Task: estimate the DFT-r2SCAN result for orthorhombic digallium trisulfide (Iba2).
Answer: volume per atom 22.7 A^3/atom
Experimentally, Ga2S3 (Cc) has a volume of 21.34 Å³/atom (294 K, diffraction).

Task: estimate the DFT-r2SCAN result for orthorhombic Sr2Am2O5 (Cmcm) (remark: the magnetic order is undecided).
Answer: magnetization M 1.33 Bohr magnetons per atom

Task: estimate the DFT-r2SCAN result for LiBiO3 (Pnna) (element: O).
Answer: surface oxygen vacancy formation energy -0.41 eV

Q: What does r2SCAN+rVV10 give for hexagonal CsTi6Sb8 (P6/mmm)?
A: The crystallographic density Dx is 5.97 g/cm^3, the energy above the lowest-energy combination of other phases is 27 meV/atom, the cohesion energy is 4.04 eV atom⁻¹ and the electronic density of states at the Fermi level N(EF) is 0.52 per eV per atom.

Q: What does DFT-r2SCAN give for hexagonal Mg3Ti2H (P63/mmc) (ISPIN = 1)?
A: The crystallographic density Dx is 2.78 g/cm^3, the cohesion energy is 2.84 eV atom⁻¹ and the electronic density of states at the Fermi level N(EF) is 0.766 per eV per atom.

Task: estimate the r2SCAN+U result for tetragonal YCu3O6 (I41/a).
Answer: volume per atom 11.3 A^3/atom

Q: What does DFT-HSE06 give for orthorhombic iron ditelluride?
A: The calculated smallest direct gap is 1.46 eV and the calculated band-gap energy (incl. SOC) is 1.09 eV.
Measurements on it find a band gap of 0.92 eV (thermal gap).

Task: estimate the DFT-HSE06 result for tetragonal La2WO6 (I41/acd).
Answer: formation energy -3.08 eV atom⁻¹
In experiments on La2WO6 (phase not stated), the formation enthalpy is -2807 kJ/mol.

Task: estimate the G0W0 with spin-orbit coupling result for tetragonal Cs2Li4O3 (I4/mmm).
Answer: calculated band gap 4.13 eV

Task: estimate the r2SCAN+rVV10 result for Mg4As2O (I4/mmm).
Answer: bulk modulus K 85 GPa

Task: estimate the DFT-HSE06 result for rhombohedral NaAl2SnP3 (R3m).
Answer: calculated smallest direct gap 2.44 eV

Q: What does DFT-r2SCAN give for InAl3P4 (P63mc)?
A: The shear modulus of elasticity is 45 GPa and the E is 115 GPa.

Q: What does r2SCAN+rVV10 give for rhombohedral Ta2BSe2 (R-3m)?
A: The bulk modulus K is 67 GPa.

Task: estimate the DFT-r2SCAN result for monoclinic CsLa12Zn6Ge5AsO13 (P2/m).
Answer: elongation of the crystal's equilibrium form 1.02, flatness of the Wulff construction 2.48, percentage of total facet area from the dominant form in the equilibrium morphology 57 %, ⟨γ⟩_Wulff 0.56 J/m2, formation energy ΔEf for a 5 nm crystallite -2.263 eV atom⁻¹ and particle sphericity from the Wulff construction 0.76

Task: estimate the DFT-r2SCAN result for hexagonal LiNbW3S8 (P63/mmc).
Answer: formation energy -1.09 eV atom⁻¹

Task: estimate the DFT-HSE06 result for trigonal RbTb2AsTe2 (P-3m1) (remark: 4f levels left out).
Answer: calculated band gap 0.73 eV

Q: What does DFT-r2SCAN give for the (212) surface of tetragonal TiPdPt2 (P4/mmm)?
A: The WF is 4.67 eV.

Q: What does DFT-r2SCAN give for the (100) surface of orthorhombic La2Ir3Al9 (Cmcm)?
A: The surface energy γ is 1.56 J/m2.

Task: estimate the DFT-r2SCAN result for interstitial helium in hexagonal YPt2Ga (P63/mmc).
Answer: net cell magnetic moment change ΔM for one added He atom 0.00 μ_B

Task: estimate the the study of adsorption in BEEF-vdW (on RPBE's structures) result for the (001) surface of Nb2SiP2 (Pmmn) (slab: large).
Answer: BEEF-vdW error estimate for E_ads(H) 0.07 eV

Q: What does DFT-r2SCAN give for the (100) surface of tetragonal Ba8Ag2As2Se3S (P-4m2)?
A: The surface energy γ is 0.31 J/m2.

Task: estimate the DFT-r2SCAN result for LaScSb (I4/mmm).
Answer: crystallographic density Dx 5.83 g/cm^3, cohesion energy 4.54 eV atom⁻¹ and electronic density of states at the Fermi level N(EF) 0.664 per eV per atom

Task: estimate the DFT-r2SCAN result for the (111) surface of orthorhombic OsBeSi (Fdd2) (remark: may be polar).
Answer: surface energy γ 2.72 J/m2

Task: estimate the DFT-r2SCAN result for distorted rutile molybdenum(IV) oxide.
Answer: shear modulus of elasticity 133 GPa and E 345 GPa

Task: estimate the r2SCAN+U result for Cs8Fe8SnGe15O48 (P1).
Answer: crystallographic density Dx 4.03 g/cm^3 and energy above the lowest-energy combination of other phases 21 meV/atom

Q: What does DFT-r2SCAN give for hexagonal BaSnGe3O9 (P-6c2)?
A: The magnetization M is 0.00 Bohr magnetons per atom.

Task: estimate the r2SCAN+U result for monoclinic Y7Cu16TaO32 (P2) (remark: the magnetic order is undecided).
Answer: max. atomic moment 0.61 μ_B, Js 0.19 T, magnitude of the spin polarization at the Fermi level 100 % and energy by which FM order is favored over the best competing order 0.0 meV per magnetic atom

Q: What does r2SCAN's harmonic phonons give for orthorhombic Al3AsP2 (Cmc21)?
A: The zero-point renormalization of the band gap at fixed lattice parameters (r2SCAN phonons) is -89 meV and the band gap renormalization at 300 K (fixed lattice, r2SCAN phonons) is -157 meV.

Task: estimate the DFT-HSE06 result for rhombohedral Ca2Mo3O8 (R-3m).
Answer: calculated smallest direct gap 2.17 eV, crystallographic density Dx 5.15 g/cm^3 and energy above the lowest-energy combination of other phases 9 meV/atom

Task: estimate the DFT-r2SCAN result for Ca2MgIr2 (Immm).
Answer: calculated band gap 0.00 eV

Task: estimate the DFT-r2SCAN result for the (102) surface of L10 PtZn.
Answer: WF 4.58 eV

Task: estimate the DFT-r2SCAN result for orthorhombic AgCu6O8 (Pmn21).
Answer: volume per atom 11.8 A^3/atom